DFT results

| formula | symmetry | experimental value | method | mean atomic volume [Å³ per atom] |
|---|---|---|---|---|
| tellurium tetraiodide | P-1 | - | r2SCAN+rVV10 | 41.5 |
| Na3NpSn2Se6 | C2/m | - | r2SCAN+rVV10 | 25.7 |
| Sr2Rh5Ga4 | Fmmm | - | DFT (r2SCAN) | 18.9 |
| NbMo<sub>7</sub> | P4/mmm | - | DFT (r2SCAN) | 15.9 |
| Sc<sub>2</sub>Ni<sub>4</sub>Zn<sub>5</sub> | Fmmm | - | DFT (r2SCAN) | 14.7 |
| CsPCl<sub>4</sub> | C2/m | - | r2SCAN+rVV10 | 33.2 |
| TlTa(AsO<sub>4</sub>)<sub>2</sub> | P-3m1 | - | DFT (r2SCAN) | 17.1 |
| Ba<sub>2</sub>YCu<sub>5</sub>S<sub>6</sub> | C2/m | - | DFT (r2SCAN) | 20.2 |
| LiZn<sub>2</sub>InTe<sub>4</sub> | I-42m | - | r2SCAN+rVV10 | 30.1 |
| antimony sulfobromide | Pnma | volume 26.18 Å³/atom (diffraction) | r2SCAN+rVV10 | 26.8 |
| Cu<sub>2</sub>Te<sub>2</sub>O<sub>5</sub>Cl<sub>2</sub> | P-4 | volume 16.68 Å³/atom (diffraction) | DFT (r2SCAN) | 17.0 |
| Na<sub>2</sub>PuGeS<sub>4</sub> | P2/m | - | DFT (r2SCAN) | 22.2 |
| Ti<sub>6</sub>As<sub>2</sub>O | C2/m | - | DFT (r2SCAN) | 14.6 |
| Pt2Ag4Au3 | C2/m | - | DFT (r2SCAN) | 16.8 |
| Zr<sub>4</sub>PdPt | Cmmm | - | DFT (r2SCAN) | 20.0 |
| YRhAg2 | I4/mmm | - | DFT (r2SCAN) | 18.3 |
| Ca<sub>3</sub>SbP | Cmcm | - | r2SCAN+rVV10 | 29.7 |
| Sr<sub>3</sub>VSi<sub>2</sub>O<sub>8</sub> | P-3m1 | - | r2SCAN+U | 12.9 |
| Ni<sub>4</sub>In<sub>2</sub>N | I4/mmm | - | DFT (r2SCAN) | 13.4 |
| C<sub>12</sub>H<sub>9</sub>BrClN<sub>3</sub>O<sub>3</sub> | Cc | - | r2SCAN+rVV10 | 10.7 |
| Pd<sub>4</sub>SnSb | C2/m | - | DFT (r2SCAN) | 17.7 |
| MgIn<sub>5</sub>Sn<sub>2</sub> | Pbam | - | DFT (r2SCAN) | 25.6 |
| CsNiO<sub>2</sub> | C2/m | - | r2SCAN+U | 21.9 |
| Ti<sub>5</sub>Ru<sub>6</sub>In | Immm | - | DFT (r2SCAN) | 14.7 |